With DFT (PBEsol), we obtain for A15 Nb<sub>3</sub>Si [Pm-3n] a volume of 16.2 Å^3/atom. When Nb3Si (Pm-3m) is measured, the volume is 18.79 Å³/atom (diffraction).

Calculations on Cr<sub>3</sub>Co<sub>4</sub>Si [I4/mmm] with PET-OMat-S (machine-learned potential) yield a bulk elastic modulus of 205 GPa.

With SCAN, we obtain for NbTi2SiC4 [P3m1] a calculated VBM–CBM gap of 0.00 eV.

Calculations on C7H7BrN2S [P-1] (at 2 GPa) with PET-OMat-S+D3(BJ) (machine-learned potential) yield a volume of 10.2 Å^3/atom. Experimentally, C7H7BrN2S (P-1) at ambient pressure has a volume of 11.90 Å³/atom (100 K, diffraction).

Calculations on Sn<sub>2</sub>ZnO<sub>2</sub>Cl<sub>2</sub> [C2/m] with DFT (r2SCAN) yield an E<sub>f</sub> of -1.39 eV atom⁻¹.

With SG4, we obtain for Zn<sub>3</sub>Hg<sub>3</sub>Se<sub>5</sub>Te [P3m1] a C<sub>44</sub> of 16.09 GPa, a polycrystalline Poisson's ratio ν (Hill average) of 0.352, a longitudinal sound velocity v<sub>l</sub> (polycrystalline) of 3.323 km s⁻¹, a speed of sound (shear waves, polycrystal) of 1.587 km s⁻¹ and a Debye temperature from elastic constants of 178.3 K.

Calculations on Cs<sub>2</sub>LiScCl<sub>6</sub> [Fm-3m] with GW (G0W0 from r²SCAN) yield a calculated VBM–CBM gap of 7.11 eV.

With hybrid DFT (HSE06), we obtain for CdZn<sub>2</sub>O<sub>3</sub> [P3m1] (+1.5% biaxial strain in the (10-10) plane) a calculated direct gap E<sub>g</sub>,dir of 1.085 eV.

With DFT (PBEsol), we obtain for MnHfF<sub>6</sub> [R-3] (remark: doubtful) a CBM effective mass of 2.04 m₀.

With hybrid DFT (HSE06), we obtain for ordered In<sub>0.2</sub>Al<sub>0.8</sub>Sb [Imm2] a calculated direct gap E<sub>g</sub>,dir of 1.712 eV.

With DFT (r2SCAN), we obtain for 4H-ZnS (-3% uniaxial strain along [1-100]) a strain-induced change in total energy of 5.343 meV/atom and a uniaxial stress (tension positive) of -2.872 GPa.

Calculations on Mn<sub>2</sub>PdNiSb<sub>2</sub> [R3m] with DFT (PBEsol) yield an a-axis length of 4.210 Å, a unit-cell edge length c of 20.82 Å, a volumetric mass density of 8.085 g/cc, an average nearest-neighbor distance of 2.534 Å, a distance from palladium to the closest atom in its first coordination shell of 2.607 Å and a longest Pd–X distance (X = first-shell neighbor) of 2.681 Å.

Calculations on Au<sub>4</sub>MnSe<sub>4</sub> [I-42m] (on the lattice of Au4MnTe4) with PBEsol+DMFT yield a calculated VBM–CBM gap of 0.00 eV.

With DFT (PBEsol), we obtain for FeSe [P6<sub>3</sub>/mmc] (remark: not the ground state) a volumetric mass density of 7.582 g/cc, an average nearest-neighbor distance of 2.499 Å, an a-axis length of 3.158 Å, a unit-cell edge length c of 6.836 Å and a mean bond length between the Fe site and its 6 nearest neighbours of 2.499 Å. As measured, it has a density of 6.7 g/cm³ (hexagonal, 298 K) and a = 3.61, c = 5.87 Å (NiAs type).

With HSE03, we obtain for L10 CoPt (-2.25% biaxial strain in the (001) plane, other dimensions held) a calculated VBM–CBM gap of 0.00 eV. In the lab, unstrained CoPt (phase not stated) shows a band gap of 0 eV (metallic, no gap).

Calculations on Cs<sub>3</sub>InF<sub>6</sub> [I4/mmm] (on the lattice of Cs3TlF6) with HSE06+BSE yield a binding energy E<sub>b</sub> of the lowest-energy direct exciton of 1.878 eV, an energy of the first bright exciton of 5.605 eV, an onset of the high-absorption region (α ≥ 10/μm) of 5.441 eV, a reflectivity at 589 nm of 4.563 % and a n at 589 nm of 1.543.

With SevenNet-l3i5 (machine-learned potential), we obtain for Au<sub>2</sub>Ag<sub>3</sub> [I4/mmm] an E<sub>f</sub> of -0.04 eV atom⁻¹.

Calculations on NaLiPb<sub>2</sub>Cl<sub>6</sub> [R3] with DFT (PBEsol) yield a volumetric mass density of 4.178 g/cc, an average nearest-neighbor distance of 2.650 Å, an a-axis length of 7.021 Å, a unit-cell edge length c of 18.35 Å and a mean radius of the first coordination shell around the lead site of 2.864 Å.

With HSE06+D3(BJ), we obtain for NbWSe<sub>4</sub> [Pm] a calculated VBM–CBM gap of 0.00 eV.

Calculations on NbVS2Se2 [P-3m1] (spins alternating (0001) planes) with r²SCAN+rVV10 yield a density of states N(E) averaged over approximately E<sub>F</sub> ± 0.4 eV of 0.547 states/eV per atom, a largest atomic spin magnetic moment of 1.281 Bohr magnetons and a relative energy vs. FM start of -3.34 meV per V atom.

With r²SCAN+rVV10, we obtain for NbMo<sub>2</sub>Se<sub>4</sub>Te<sub>2</sub> [P3m1] an a-axis length of 3.436 Å, a unit-cell edge length c of 20.66 Å, a volumetric mass density of 6.727 g/cc and an average nearest-neighbor distance of 2.621 Å.

Calculations on Fe<sub>7</sub>Pt [Cmmm] with EAM (force field) (remark: without LO-TO splitting) yield a highest-frequency Γ mode without LO–TO splitting of 317 cm⁻¹.

Calculations on Os<sub>2</sub>Co<sub>3</sub>Ge [P-3m1] with MACE-MPA-0 (machine-learned potential) (remark: without LO-TO splitting) yield a highest-frequency Γ mode without LO–TO splitting of 209 cm⁻¹.

With TM, we obtain for Fe<sub>6</sub>PtPdNi<sub>2</sub> [P4mm] a density of states N(E) averaged over approximately E<sub>F</sub> ± 0.2 eV of 0.663 states/eV per atom, a DOS spin polarization near E<sub>F</sub> of -49.17 % and a largest atomic spin magnetic moment of 2.858 Bohr magnetons.